DFT results

ordered PbZr$_{0.5}$Ti$_{0.5}$O$_3$ in #123 (pressurized to 7.5 GPa) was studied in DFT (PBEsol), where its cell length a equals 5.613 Å, its unit-cell parameter c equals 4.007 Å, its theoretical density equals 8.543 g/cm^3, its ⟨d$_{NN}$⟩ equals 2.121 Å, its d$_{min}$(Pb–first shell) equals 2.807 Å and its largest Pb–ligand distance in the first coordination shell equals 2.821 Å.
Within DFT (PBEsol), ordered Sn$_{0.3}$Ge$_{0.6}$Si$_{0.1}$ in #160 ((0001) biaxial strain, ε = -1%) is found to have a cell length a of 4.146 Å, a unit-cell parameter c of 51.51 Å, a theoretical density of 5.327 g/cm^3, a ⟨d$_{NN}$⟩ of 2.505 Å, a d$_{min}$(Si–first shell) of 2.401 Å and a largest Si–ligand distance in the first coordination shell of 2.562 Å.
Within PBE+D3(BJ), NbReS$_2$Te$_2$ in #187 (pressurized to 2 GPa) is found to have a cell length a of 3.341 Å, a unit-cell parameter c of 12.57 Å, a theoretical density of 8.174 g/cm^3, a ⟨d$_{NN}$⟩ of 2.588 Å, a d$_{min}$(Re–first shell) of 2.404 Å and a largest Re–ligand distance in the first coordination shell of 2.404 Å.
ordered Sc$_{0.6}$In$_{0.2}$Ga$_{0.2}$N in #107 (uniaxial strain ∥ [001]: -1%) was studied in DFT (PBEsol), where its cell length a equals 3.171 Å, its unit-cell parameter c equals 22.12 Å, its theoretical density equals 5.816 g/cm^3, its ⟨d$_{NN}$⟩ equals 2.151 Å, its d$_{min}$(Sc–first shell) equals 2.106 Å and its largest Sc–ligand distance in the first coordination shell equals 2.309 Å.
Within DFT (PBE), Al$_3$AsSb$_2$ in #156 (uniaxial strain ∥ [11-20]: +1.5%) is found to have a cell length a of 4.279 Å, a unit-cell parameter c of 21.11 Å, a theoretical density of 3.925 g/cm^3, a ⟨d$_{NN}$⟩ of 2.591 Å, a d$_{min}$(As–first shell) of 2.501 Å and a largest As–ligand distance in the first coordination shell of 2.595 Å.
NbWMo2Ge8 in Pmmm (+2% uniaxial strain along [100]) was studied in DFT (PBEsol), where its cell length a equals 3.377 Å, its b-axis lattice constant equals 6.582 Å, its unit-cell parameter c equals 8.237 Å, its theoretical density equals 9.520 g/cm^3, its ⟨d$_{NN}$⟩ equals 2.689 Å and its d$_{min}$(Mo–first shell) equals 2.700 Å.
Ba$_2$LaAg$_5$S$_6$ in #12 was studied in DFT (PBEsol), where its cell length a equals 13.78 Å, its b-axis lattice constant equals 4.224 Å, its unit-cell parameter c equals 11.03 Å, its theoretical density equals 5.939 g/cm^3, its ⟨d$_{NN}$⟩ equals 2.606 Å and its β angle of the conventional unit cell equals 93.87 degrees. Experimentally, Ba2LaAg5S6 (C2/m) has a = 13.909, b = 4.229, c = 11.213 Å (single crystal, 115 K, single-crystal X-ray diffraction, on the paper's own axes).
theta-aluminium oxide ((001) biaxial strain, ε = -2%) was studied in DFT (PBE), where its cell length a equals 11.69 Å, its b-axis lattice constant equals 2.882 Å, its unit-cell parameter c equals 5.732 Å, its theoretical density equals 3.613 g/cm^3, its ⟨d$_{NN}$⟩ equals 1.790 Å and its d$_{min}$(O–first shell) equals 1.756 Å. In the lab, Al2O3 (C2/m) shows a = 11.795, b = 2.91, c = 5.621 Å (powder, diffraction structure refinement, on the paper's own axes). In the lab, unstrained Al2O3 (θ, monoclinic, C2/m) shows a density of 3.56 g/cm³.
ordered Zr$_{0.5}$Ti$_{0.5}$GeSi in #22 ((001) biaxial strain, ε = +1.5%) was studied in DFT (PBE), where its cell length a equals 5.146 Å, its b-axis lattice constant equals 8.816 Å, its unit-cell parameter c equals 8.899 Å, its theoretical density equals 5.602 g/cm^3, its ⟨d$_{NN}$⟩ equals 2.663 Å and its d$_{min}$(Si–first shell) equals 2.652 Å.
Within DFT (PBE), SnGe in I-4m2 is found to have a cell length a of 5.537 Å, a unit-cell parameter c of 3.100 Å, a theoretical density of 6.686 g/cm^3, a ⟨d$_{NN}$⟩ of 2.875 Å, a d$_{min}$(Sn–first shell) of 2.875 Å and a largest Sn–ligand distance in the first coordination shell of 3.100 Å.
Within DFT (r2SCAN), Ta$_4$Nb$_2$N$_3$ in #8 is found to have a cell length a of 5.306 Å, a b-axis lattice constant of 9.164 Å, a unit-cell parameter c of 4.951 Å, a theoretical density of 13.13 g/cm^3, a ⟨d$_{NN}$⟩ of 2.150 Å and a β angle of the conventional unit cell of 90.05 degrees.
Within DFT (PBE), HfTaTi$_2$Si$_4$ in #47 is found to have a cell length a of 3.674 Å, a b-axis lattice constant of 4.517 Å, a unit-cell parameter c of 7.585 Å, a theoretical density of 7.487 g/cm^3 and a ⟨d$_{NN}$⟩ of 2.627 Å.
Within DFT (PBE), lanthanum lutetium oxide (LaLuO$_3$) in #156 is found to have a cell length a of 3.764 Å, a unit-cell parameter c of 5.996 Å, a theoretical density of 8.168 g/cm^3 and a largest Lu–ligand distance in the first coordination shell of 2.200 Å.
Within rev-vdW-DF2, Hg$_3$In$_2$S$_6$ in #156 is found to have a cell length a of 4.116 Å, a unit-cell parameter c of 19.02 Å, a theoretical density of 6.091 g/cm^3, a ⟨d$_{NN}$⟩ of 2.544 Å, a d$_{min}$(S–first shell) of 2.489 Å and a largest S–ligand distance in the first coordination shell of 2.736 Å.
Within DFT-LDA, zinc tin diphosphide (ZnSnP$_2$) in #43 (I-4-ordered) is found to have a cell length a of 7.891 Å, a b-axis lattice constant of 7.892 Å, a unit-cell parameter c of 11.19 Å, a theoretical density of 4.688 g/cm^3 and a ⟨d$_{NN}$⟩ of 2.380 Å. Experiment gives ZnSnP2 (chalcopyrite, I-42d) a density of 4.527 g/cm³ (X-ray).
TaSi$_2$C$_3$ in #44 ((001) biaxial strain, ε = +1%) was studied in rev-vdW-DF2, where its cell length a equals 2.814 Å, its b-axis lattice constant equals 3.119 Å, its unit-cell parameter c equals 16.04 Å, its theoretical density equals 6.445 g/cm^3, its ⟨d$_{NN}$⟩ equals 1.830 Å and its d$_{min}$(C–first shell) equals 1.647 Å.
Dion–Jacobson layered perovskite CsLaNb$_2$O$_7$ was studied in DFT (PBEsol), where its cell length a equals 3.884 Å, its unit-cell parameter c equals 11.26 Å, its theoretical density equals 5.567 g/cm^3 and its ⟨d$_{NN}$⟩ equals 2.105 Å. When CsLaNb2O7 (P4/mmm) is measured, a = 3.908, c = 11.16 Å (296 K, diffraction).
Within DFT (PBE), wurtzite zinc(II) oxide ((0001) biaxial strain, ε = +0.75%) is found to have a cell length a of 3.312 Å, a unit-cell parameter c of 5.268 Å, a theoretical density of 5.402 g/cm^3, a ⟨d$_{NN}$⟩ of 2.009 Å, a d$_{min}$(Zn–first shell) of 2.009 Å and a largest Zn–ligand distance in the first coordination shell of 2.016 Å. When unstrained ZnO (P63mc) is measured, the density is 5.606 g/cm³ (bulk). When unstrained ZnO (wurtzite, P63mc) is measured, a = 3.249, c = 5.205 Å (synthetic).
As in Cmce (at 2 GPa) was studied in PBE+D3(BJ), where its cell length a equals 3.746 Å, its b-axis lattice constant equals 10.64 Å, its unit-cell parameter c equals 4.141 Å, its theoretical density equals 6.033 g/cm^3, its ⟨d$_{NN}$⟩ equals 2.482 Å and its avg. NN distance at the As site (5 neighbors) equals 2.741 Å. As measured, As (arsenolamprite (orthorhombic, black phosphorus type), Cmce) at ambient pressure has a density of 5.577 g/cm³ (calculated from X-ray cell, natural mineral). As measured, As (orthorhombic black-phosphorus type, Cmce) has a = 3.64, b = 11.09, c = 4.46 Å (X-ray diffraction, on the paper's own axes).
L12 FeNi3 in Pm-3m was studied in DFT (PBEsol), where its cell length a equals 3.487 Å, its theoretical density equals 9.086 g/cm^3 and its ⟨d$_{NN}$⟩ equals 2.465 Å. Experimentally, it has a = 3.552 Å (ordered Cu3Au type).
Ag$_6$V$_2$O$_7$ in #13 was studied in PBE+U, where its cell length a equals 8.344 Å, its b-axis lattice constant equals 5.287 Å, its unit-cell parameter c equals 11.99 Å and its β angle of the conventional unit cell equals 116.1 degrees.
Ge$_4$SnC$_3$ in #156 was studied in DFT (PBE), where its cell length a equals 3.514 Å, its unit-cell parameter c equals 12.10 Å, its theoretical density equals 5.714 g/cm^3 and its ⟨d$_{NN}$⟩ equals 1.995 Å.
Within DFT (r2SCAN), GaAlAsBi in #24 is found to have a cell length a of 6.017 Å, a b-axis lattice constant of 6.023 Å, a unit-cell parameter c of 11.93 Å, a theoretical density of 5.848 g/cm^3, a ⟨d$_{NN}$⟩ of 2.542 Å and a d$_{min}$(Al–first shell) of 2.477 Å.
Within DFT (PBEsol), CdZn4S4Se in R3m (-1.2% uniaxial strain along [11-20]) is found to have a cell length a of 3.888 Å, a unit-cell parameter c of 48.12 Å, a theoretical density of 4.636 g/cm^3, a ⟨d$_{NN}$⟩ of 2.347 Å, a d$_{min}$(Zn–first shell) of 2.310 Å and a largest Zn–ligand distance in the first coordination shell of 2.436 Å.